| Compound | Symmetry | System | lab value | Functional | Result |
|---|---|---|---|---|---|
| beta-MnB | - | - | saturation moment per atom = 0.915 μB (orthorhombic FeB-type, ceramic, 5 K, SQUID magnetic hysteresis) | LDA | net moment 0.74 μB per atom |
| Th₇Rh₃ | #186 | - | a = 10.02 Å (D10_2) | PBEsol | lattice constant a 9.875 Å; lattice constant c 6.189 Å |
| Li₂SO₄·H₂O | #4 | - | a = 5.448, b = 4.834, c = 8.141 Å (single crystal, 90 K, single-crystal X-ray diffraction, on the paper's own axes) | MS2 | lattice constant a 5.460 Å; lattice constant b 4.834 Å; lattice constant c 8.143 Å; cell angle β 107.08 degrees |
| minium (Pb₃O₄) | - | - | volume = 18.20 Å³/atom (293 K, diffraction) | r2SCAN | volume 18.9 Å³ per atom |
| OsSb₂ | #58 | r2SCAN-optimized structure | - | PBE0 | calculated least direct gap 2.07 eV |
| CuN₃ | #88 | - | - | r2SCAN+D3 | electronic permittivity 6.25 |
| FeSO₄ | #62 | - | FeSO4 (orthorhombic, Cmcm): ordered moment = 4.1 μB (for Fe, 4.2 K) | HSEsol | spin moment of Fe 3.42 μB |
| BaFeSi₄O₁₀ | #130 | - | - | PBEsol | spin moment of Fe 3.30 μB |